## MnFeIr2Co2Ga2 (space group P-4m2)
PET-OMat-S (machine-learned potential) results
average volume per atom: 13.0 Å³/atom

## AgCu2In5 (space group Cm), -2.4% biaxial strain in the (001) plane
HSE12 results
average volume per atom: 20.5 Å³/atom

## BaCaNH (space group P63mc), -1.2% [0001] uniaxial strain
DFT-PBEsol results
average volume per atom: 18.6 Å³/atom

## NbW2Mo8 (space group C2/m), ε_biax = -1.2% in the (001) plane
DFT-PBEsol results
average volume per atom: 15.3 Å³/atom

## TiNiAl6 (space group C2/m)
DFT-r2SCAN results
average volume per atom: 14.8 Å³/atom

## W3MoSe4Te4 (space group Cm), -1% uniaxial strain along [100]
MACE-MPA-0+D3(BJ) (machine-learned potential) results
average volume per atom: 22.6 Å³/atom

## NbAl8 (space group I4/mmm)
MS2 results
average volume per atom: 16.3 Å³/atom

## Cu2GeSe3 (space group Cc)
PET-OMAD-S (machine-learned potential) results
average volume per atom: 21.1 Å³/atom
measured: volume = 21.48 Å³/atom (293 K, diffraction)

## W3VMn8 (space group P3m1)
DFT-PBEsol results
average volume per atom: 11.9 Å³/atom

## SrCr2NiF8 (space group Cmmm)
DFT-PBEsol results
average volume per atom: 13.6 Å³/atom

## weberite-type Gd3NbO7 (space group C2221), at 10 GPa
DFT-r2SCAN results
average volume per atom: 12.9 Å³/atom

## Mg2HfPb (space group P4/mmm)
DFT-r2SCAN results
average volume per atom: 21.7 Å³/atom

## In4SnC2Te (space group P-6m2)
WC results
average volume per atom: 20.3 Å³/atom

## Cs4Se2TeS3 (space group P1), P1 chemical order, 75% hetero-pairs
DFT-PBEsol results
average volume per atom: 35.6 Å³/atom

## Ba3Sr3Pb2SbGe3 (space group C2), +2% biaxial strain in the (010) plane
DFT-PBEsol results
average volume per atom: 34.3 Å³/atom

## Ag8Tl (space group I4/mmm)
GFN1-xTB (tight binding) results
average volume per atom: 19.7 Å³/atom

## Ru4Rh3Co (space group Pm)
MACE-MPA-0 (machine-learned potential) results
average volume per atom: 13.6 Å³/atom

## PdNb2S6 (space group C2/m)
r²SCAN+D3(BJ) results
average volume per atom: 19.3 Å³/atom

## ZrMnO4 (space group P21/c)
DFT-r2SCAN results
average volume per atom: 11.0 Å³/atom

## Ag3AsO4 (space group P-43n), -3% biaxial strain in the (001) plane
PET-MAD-S 1.6 (machine-learned potential) results
average volume per atom: 14.3 Å³/atom
measured: unstrained Ag3AsO4 (P-43n): volume = 14.31 Å³/atom (diffraction)

## SnPtO4 (space group I41md)
DFT-r2SCAN results
average volume per atom: 11.6 Å³/atom

## BaAl4 (space group I4/mmm)
PET-OMAD-S (machine-learned potential) results
average volume per atom: 22.9 Å³/atom

## TiZr7 (space group Immm)
DFT-r2SCAN results
average volume per atom: 22.4 Å³/atom

## HfZr6N7 (space group R-3m), at 3 GPa
DFT-r2SCAN results
average volume per atom: 11.9 Å³/atom

## YGaCl6 (space group R-3)
DFT-PBEsol results
average volume per atom: 23.8 Å³/atom

## Cu2CdGeS2Te2 (space group P1)
DFT-PBEsol results
average volume per atom: 23.5 Å³/atom

## Ge3Si3C4 (space group R3m)
r²SCAN+rVV10 results
average volume per atom: 13.1 Å³/atom

## ZrSn2PtS8 (space group P3m1)
r²SCAN+rVV10 results
average volume per atom: 21.8 Å³/atom

## Mg2CrTaN4 (space group P2/m), -1.5% [100] uniaxial strain
DFT-HSE06 results
average volume per atom: 9.9 Å³/atom

## BaCu2SnGe (space group I4mm)
DFT-r2SCAN results
average volume per atom: 21.9 Å³/atom

## Nb3Ga2 (space group P4/mbm)
DFT-HSE06 results
average volume per atom: 16.6 Å³/atom
measured: volume = 16.77 Å³/atom (diffraction)

## LaAlSe2 (space group Cm)
SCAN+rVV10 results
average volume per atom: 24.8 Å³/atom